We ran r²SCAN on Cd1 Pd2 Sr1 (R-3m) and found that its incompressibility is 82 GPa.
When Ac2 Co1 Mn1 O6 (Fm-3m) is calculated with r2SCAN+U, the theoretical density is 9.00 g cm⁻³ and the energy relative to competing phases is -64 meV per atom.
We ran r2SCAN+rVV10 on NaV3Se4 (C2/m) and found that its theoretical density is 5.37 g cm⁻³, its energy relative to competing phases is 37 meV per atom, its cohesive energy is 4.41 eV per atom and its density of states at the Fermi level is 0.18 per eV per atom.
When Cr5 Cs12 F7 O16 (R3) is calculated with r2SCAN+U (remark: the magnetic order is undecided), the magnetic moment per atom is 0.07 μB per atom.
When Fe11 O16 (P2/m) is calculated with r2SCAN+U, the heat of formation is -1.66 eV per atom.
When o-Ni4B3 is calculated with r²SCAN, the shear modulus μ is 118 GPa and the modulus of elasticity in tension is 310 GPa.
We ran r²SCAN on Ta3W2C4 (R-3m) (no spin) and found that its shear modulus μ is 186 GPa and its modulus of elasticity in tension is 471 GPa.
When Co4N (Cmcm) is calculated with GGA-PBE, the cell volume per atom is 10.0 Å³ per atom.
When Ba3Ru2Nb2O12 (P4/mmm) is calculated with r²SCAN, the cell volume per atom is 13.5 Å³ per atom.
We ran r2SCAN+U on Nb1 O4 Sb1 (Pnc2) and found that its computed band-gap energy is 2.76 eV. When Nb1 O4 Sb1 (Pna21) is measured, the band gap is 3.12 eV (powder).
When sodium vanadium trioxide (C2/c) is calculated with r2SCAN+rVV10, the heat of formation is -2.38 eV per atom. When NaVO3 (monoclinic, C2/c) is measured, the formation enthalpy is -1147 kJ/mol (298 K).
When Cu1 Nb1 Se4 Tl2 (Fddd) is calculated with r2SCAN+rVV10, the computed direct band gap is 1.40 eV.
When BaSrP2Se6 (Pc) is calculated with HSE, the computed band-gap energy is 3.17 eV.
When Ca2 Cl8 Zr1 (P21/c) is calculated with r2SCAN+rVV10, the heat of formation is -2.47 eV per atom.
When Ge1 O6 Si2 (C2/c) is calculated with r²SCAN, the magnetic moment per atom is 0.00 μB per atom.
We ran r2SCAN linear response on La1 O3 W1 (R-3c) and found that its linear-response magnon bandwidth W is 263 meV, its Curie-Weiss temperature from linear response is -952 K and its magnon velocity vm calculated by the linear-response method is 92.7 km/s.
We ran GGA-PBE on Mg1 Zn6 Zr2 (P6/mmm) and found that its heat of formation is -0.24 eV per atom.
When Cd1 Cl2 P4 Si4 (P-3m1) is calculated with r2SCAN+rVV10, the theoretical density is 2.93 g cm⁻³, the energy relative to competing phases is 25 meV per atom and the cohesive energy is 3.89 eV per atom.
We ran r2SCAN+rVV10 on Ca6PtI10 (P-1) and found that its theoretical density is 4.35 g cm⁻³ and its cohesive energy is 3.63 eV per atom.
We ran HSE06 with spin-orbit coupling on Cs2PoI6 (Fm-3m) and found that its Eg,dir − Eg (HSE06+SOC) is 0.00 eV and its HSE06 energy gap without minus with spin-orbit interaction is 0.67 eV.
When Br1 O4 W1 Y1 (P-1) (compare: mixture) is calculated with RPBE, the volume V from the Hammer–Hansen–Nørskov functional (RPBE) is 19.34 Å³ per atom and the E_form (GGA-RPBE) is -2.441 eV per atom.
We ran r2SCAN+rVV10 on Ag4 Cs1 Na1 Te3 (P4/mmm) and found that its heat of formation is -0.49 eV per atom.
When Ba5 Cd1 Pb1 Pd1 (Fmmm) is calculated with r²SCAN, the theoretical density is 5.60 g cm⁻³, the energy relative to competing phases is 45 meV per atom, the cohesive energy is 2.76 eV per atom and the density of states at the Fermi level is 0.70 per eV per atom.
When hexagonal antiperovskite Ba3SbN is calculated with HSE, the computed band-gap energy is 1.43 eV.
We ran r²SCAN on Fe2 I2 O1 (I4/mmm) and found that its maximum spin polarization of the current over all directions is 0.0 %, its maximum altermagnetic spin splitting is 0.00 eV, its avg. altermagnetic splitting ΔE_avg is 0.000 eV and its energy gain of the most stable altermagnetic configuration over the lowest non-altermagnetic one is -18.5 meV per magnetic atom.
When Al3 N5 Zn1 Zr1 (R3m) is calculated with r²SCAN, the heat of formation is -1.41 eV per atom.
We ran r²SCAN on magnesium orthostannate (P4122) and found that its theoretical density is 4.76 g cm⁻³, its energy relative to competing phases is -11 meV per atom and its cohesive energy is 5.09 eV per atom. When Mg2SnO4 (Fd-3m) is measured, the density is 4.74 g/cm³.
When Bi1 Cr1 K1 O6 Os1 (R3) is calculated with r2SCAN+U, the cell volume per atom is 12.1 Å³ per atom.
When Li3SbS4 (I-43m) is calculated with r²SCAN, the cell volume per atom is 20.2 Å³ per atom.
When F6 Ir1 Na1 Tl2 (Fm-3m) is calculated with r²SCAN, the heat of formation is -2.08 eV per atom.
We ran r²SCAN on Ir6 La5 Ni24 Rh2 (P6/mmm) and found that its magnetic moment per atom is 0.46 μB per atom.
When 10H-SiC (P3m1) is calculated with GGA-PBE, the cell volume per atom is 10.6 Å³ per atom. As measured, SiC (P3m1) has a volume of 10.34 Å³/atom (diffraction).